DFT results

DFT-r2SCAN predicts that InAuI4 (No. 82) has a computed smallest valence-to-conduction band gap at the same k-point of 1.875 eV.

DFT (LDA) gives Ga3Al2AsP4 (Imm2) a computed smallest valence-to-conduction band gap at the same k-point of 1.419 eV.

DFT-HSE06 predicts that B3PAsSb (No. 8) (+1.6% uniaxial strain along [100]) has a computed smallest valence-to-conduction band gap at the same k-point of 1.625 eV.

optB86b-vdW predicts that HgAg2SiS3Te (No. 8) has a computed smallest valence-to-conduction band gap at the same k-point of 0.344 eV.

SCAN gives B-Nb2O5 (No. 15) a computed smallest valence-to-conduction band gap at the same k-point of 3.131 eV. Measurements on Nb2O5 (orthorhombic, Pbam) find a band gap of 3.5 eV.

DFT-HSE06 predicts that ZrCaF6 (No. 12) (on the lattice of CaTiF6) has a computed smallest valence-to-conduction band gap at the same k-point of 9.474 eV.

DFT-HSE06 predicts that beta-Ga2O3 (C2/m) (+2% biaxial strain in the (001) plane, other dimensions held) has a computed smallest valence-to-conduction band gap at the same k-point of 3.828 eV. Experiment gives unstrained Ga2O3 (β, C2/m) a smallest direct gap of 4.9 eV (ARPES).

LAK gives Zn2CdMg2Se5 (No. 160) (+0.5% biaxial strain in the (0001) plane) a computed smallest valence-to-conduction band gap at the same k-point of 2.103 eV.

rSCAN predicts that SnZrS3Se (No. 12) has a computed smallest valence-to-conduction band gap at the same k-point of 0.294 eV.

TPSSh predicts that ilmenite NbLiO3 has a computed smallest valence-to-conduction band gap at the same k-point of 5.083 eV. As measured, NbLiO3 (R3c) has a smallest direct gap of 4.3 eV (single crystal, 298 K, direct transition).

DFT-HSE06 predicts that B3P2Sb (No. 44) has a computed smallest valence-to-conduction band gap at the same k-point of 1.436 eV.

DFT (LDA) gives InLaTe2 (No. 38) (remark: doubtful: the gap is so narrow that the bands may be crossed or inverted) a computed smallest valence-to-conduction band gap at the same k-point of 0.218 eV.

DFT-HSE06 predicts that BaSrCa2Sb2O (I4mm) (-2.4% biaxial strain in the (001) plane) has a computed smallest valence-to-conduction band gap at the same k-point of 1.138 eV, a strain-induced change in total energy of 11.57 meV per atom and an average in-plane stress (σ_xx + σ_yy)/2 (tensile > 0) of -2.734 GPa.

revM11 predicts that w-BN (No. 186) has a computed smallest valence-to-conduction band gap at the same k-point of 15.56 eV. Measurements on BN (hexagonal (layered), P63/mmc) find a smallest direct gap of 6.42 eV (film, 300 K, photocurrent excitation spectroscopy).

DFT-HSE06 predicts that T′-PdLa2O4 (No. 139) (on the lattice of La2CuO4) (remark: doubtful) has a computed smallest valence-to-conduction band gap at the same k-point of 1.527 eV.

DFT-HSE06 predicts that ScNaO2 (No. 122) has a computed smallest valence-to-conduction band gap at the same k-point of 5.480 eV.

CAM-B3LYP gives chalcopyrite CuBSe2 (-3% uniaxial strain along [001]) a computed smallest valence-to-conduction band gap at the same k-point of 5.090 eV.

vdW-DF-C09 predicts that ordered Sc0.75In0.25N (No. 139) (-2% uniaxial strain along [001]) has a computed smallest valence-to-conduction band gap at the same k-point of 0.602 eV.

DFT-HSE06 predicts that Al2ScCNO (No. 166) has a computed smallest valence-to-conduction band gap at the same k-point of 1.963 eV and a hole conductivity effective mass (directional harmonic mean) of 0.422 m_e.

DFT-HSE06 gives CdZn3S4 (R3m) (at 6 GPa) a computed smallest valence-to-conduction band gap at the same k-point of 2.901 eV. Experiment gives Cd0.25Zn0.75S (alloy, P63mc) a band gap of 3.2 eV (film, optical absorption).

DFT-HSE06 gives moganite (SiO2) (No. 15) (+0.5% biaxial strain in the (010) plane) a computed smallest valence-to-conduction band gap at the same k-point of 7.928 eV. Measurements on unstrained SiO2 (P42/mnm) find an optical gap of 8.75 eV (single crystal, 290 K, optical absorption threshold).

PBEsol+D3(BJ) gives ordered CdS0.8Se0.2 (No. 160) a computed smallest valence-to-conduction band gap at the same k-point of 0.581 eV.

LC-ωPBE gives Cd6S5Te (P3m1) a computed smallest valence-to-conduction band gap at the same k-point of 5.343 eV.

DFT (LDA) gives TaAu3Se2Te2 (No. 35) a computed smallest valence-to-conduction band gap at the same k-point of 0.986 eV.

DFT-HSE06 predicts that Al2In3AsSb4 (No. 160) has a computed smallest valence-to-conduction band gap at the same k-point of 0.328 eV.

DFT-r2SCAN predicts that Pb5SrTe6 (No. 12) (+4.5% biaxial strain in the (010) plane, other dimensions held) has a computed smallest valence-to-conduction band gap at the same k-point of 1.448 eV.

DFT-PBEsol predicts that ordered PbSe0.8Te0.2 (No. 12) (-0.75% uniaxial strain along [001]) has a computed smallest valence-to-conduction band gap at the same k-point of 0.274 eV.

DFT-HSE06 gives Rb2NaGaI4 (P2/m) (at 2 GPa) a computed smallest valence-to-conduction band gap at the same k-point of 3.720 eV.

DFT (LDA) gives CdI2-type HfS2 (+2% uniaxial strain along [1-100]) a computed smallest valence-to-conduction band gap at the same k-point of 1.490 eV.

GW (G₀W₀@HSE06) gives CdCN2 (No. 166) (+0.5% biaxial strain in the (0001) plane) a computed smallest valence-to-conduction band gap at the same k-point of 4.231 eV.

DD-r²SCANH gives InRb2CsBr4 (No. 10) (+1.2% uniaxial strain along [010]) a computed smallest valence-to-conduction band gap at the same k-point of 5.511 eV.

HSE12 gives ScK2CsP2O8 (No. 164) a computed smallest valence-to-conduction band gap at the same k-point of 6.957 eV.